{"compound": "monoclinic Zn₂CdMgSi₂O₈", "space_group": "C2/m", "method": "r²SCAN", "me* [mₑ]": 0.33}
{"compound": "rhombohedral GaTe", "space_group": "R3m", "system": "nanosheet, 1 ML", "method": "PBE+D3(BJ)", "cleavage energy Ecl [J m-2]": 0.32}
{"compound": "orthorhombic NiPtCoMn", "space_group": "Imma", "method": "SevenNet-0 (machine-learned potential)", "shear modulus (VRH average) [GPa]": 68.13, "polycrystalline Young's modulus (Hill) [GPa]": 178.8, "max. Γ phonon freq. (computed cell) [cm-1]": 257.4, "excess enthalpy over a mechanical mixture of Cmmm Co₂PtNi and Cmmm Mn₂PtNi [meV/atom]": -8.476}
{"compound": "WMoS4", "space_group": "C2/m", "system": "sheet, 1 layer", "method": "HSE06@PBE", "calculated band gap Eg [eV]": 2.37, "measured": "WMoS4 (alloy, P63/mmc): band gap 2.2 eV (1 layer, 300 K, scanning tunnelling spectroscopy)"}